AlNNb₂ (P6₃/mmc)
functional: PET-OMat-S (machine-learned potential)
lowest optical-branch frequency at the BZ center (negative for an imaginary mode): 82.16 cm⁻¹

AlNb₂V₃ (R3̄m), -1.2% biaxial strain in the (11-20) plane
functional: HSE12s
D(E) averaged from about 0.2 eV below to about 0.2 eV above EF: 0.798 states/eV per atom
strain energy per atom: 3.394 meV per atom
average of the two in-plane principal stresses (tension taken as positive): -3.349 GPa

FInMoO₄ (C2/m)
functional: DFT (PBEsol)
atomic volume: 17.5 Å3/atom

GeHfSi₃W (P4mm)
functional: DFT (PBEsol)
ρλ perpendicular to the c-axis: 12.85 10⁻¹⁶ Ω m²
(ρλ)_c: 30.17 10⁻¹⁶ Ω m²
isotropic Poisson ratio (VRH): 0.187
polycrystalline P-wave velocity: 6.087 km/s
polycrystalline shear wave velocity: 3.775 km/s
Debye characteristic temperature from elastic data: 503.9 K

SnCSi (P3m1)
functional: hybrid DFT (HSE06)
E_f: 0.74 eV per atom

ordered AlSe₀.₂₅S₀.₇₅ (Cm)
functional: M06-SX
computed minimum vertical band gap: 2.153 eV

HfPtSe₃Te (P3m1), +1.5% biaxial strain in the (0001) plane
functional: HSEsol
computed bandgap energy: 0.29 eV

Pb₆S₅Te (C2/m)
functional: r2SCAN+rVV10
E_f: -0.67 eV per atom

cubic CaZrF6 (Fm-3m), +0.8% biaxial strain in the (001) plane
functional: DFT (PBEsol)
low-frequency dielectric constant: 5.8

Ga₃In₂N₇Sc₂ (R3m), on the lattice of Sc2In2Al3N7
functional: hybrid DFT (HSE06)
computed bandgap energy: 1.97 eV

GaMg₂NaO₄ (I4̄2m)
functional: MACE-MPA-0 (machine-learned potential)
remark: without LO-TO splitting
highest-frequency Γ mode without LO–TO splitting: 596 cm⁻¹

SSeTeZn₃ (Imm2)
functional: DFT (PBEsol)
electron band mass: 0.11 m_0

Ag₂MgSnTe₄ (I4̄), -2.4% uniaxial strain along [100]
functional: DFT (PBEsol)
remark: without LO-TO splitting
highest-frequency Γ mode without LO–TO splitting: 249 cm⁻¹

AgZr₅ (P4/mmm)
functional: hybrid DFT (HSE06)
remark: doubtful: it includes the strain energy of another functional's geometry
E_f: 0.00 eV per atom

Mn2RuAl3 (P4/mmm)
functional: DFT-LDA
D(E) averaged from about 0.2 eV below to about 0.2 eV above EF: 0.842 states/eV per atom
spin polarization around the Fermi energy: -65.59 %
largest atomic spin magnetic moment: 1.915 μB

TiW2 (P-3m1)
functional: AM05
atomic volume: 15.4 Å3/atom

AlIn₄P₄Sb (Imm2), +0.75% uniaxial strain along [010]
functional: GFN1-xTB (tight binding)
atomic volume: 26.5 Å3/atom

ordered Sc₀.₇₅Ga₀.₂₅N (Pmmm), +0.8% biaxial strain in the (010) plane
functional: DFT (PBEsol)
computed bandgap energy: 0.42 eV

Br₆Cs₂IrLi (P3̄m1)
functional: hybrid DFT (HSE06)
remark: doubtful: it includes the strain energy of another functional's geometry
E_f: -1.40 eV per atom

Ba₂CaO₃S₃Zn₃ (R3)
functional: optPBE-vdW
Voigt–Reuss–Hill shear modulus: 26.20 GPa
polycrystalline Young's modulus (Hill): 68.48 GPa
highest zone-center phonon frequency of the computed cell: 510.0 cm⁻¹
isotropic Poisson ratio (VRH): 0.307
polycrystalline P-wave velocity: 4.609 km/s
polycrystalline shear wave velocity: 2.432 km/s

Ba₂Br₂CN₂ (C2/m), -0.5% biaxial strain in the (001) plane
functional: DD-RSH-CAM+SOC
computed minimum vertical band gap: 6.627 eV

AgCuIn₃La (P6̄m2)
functional: LAK
D(E) averaged from about 0.2 eV below to about 0.2 eV above EF: 0.302 states/eV per atom

GeNi₂SiTi₂ (P4mm)
functional: r2SCAN+rVV10
D(E) averaged from about 0.2 eV below to about 0.2 eV above EF: 0.479 states/eV per atom

CdGeK₂O₄ (I4̄)
functional: vdW-DF-C09
remark: doubtful
direction-averaged hole mass mh (harmonic mean): 4.333 m_0

Ag₂GaLuS₄ (I4̄)
functional: DFT (PBEsol)
bulk modulus B0: 66 GPa

PbSe₂Te₂Zn₃ (R3m)
functional: DFT (r2SCAN)
E_f: -0.56 eV per atom

BGaIn₄P₆ (C222)
functional: DFT-LDA
computed minimum vertical band gap: 0.474 eV

Cd₂MnS₃ (P6₃mc)
functional: DFT (r2SCAN)
remark: not the ground state
atomic volume: 24.3 Å3/atom

Bi₂K₂MgSr (P4̄m2)
functional: MACE-MPA-0 (machine-learned potential)
E_f: -0.55 eV per atom

ScNbS4 (P2/c)
functional: PBEsol+DMFT
long-time d-shell moment in the paramagnet (maximum over sites): 0.000 μB
max. instantaneous d moment: 1.619 μB

PdRuZr₂ (Fm3̄m)
functional: DFT (r2SCAN)
crystal density: 9.020 g cm⁻³
mean nearest-neighbour (NN) spacing: 2.857 angstrom
a-axis length: 6.597 angstrom
mean distance d_avg of the 8 nearest atoms from the Zr site: 2.857 angstrom

AgAlO₂ (Pna2₁)
functional: optPBE-vdW
atomic volume: 13.2 Å3/atom
measured: volume = 12.73 Å³/atom (diffraction)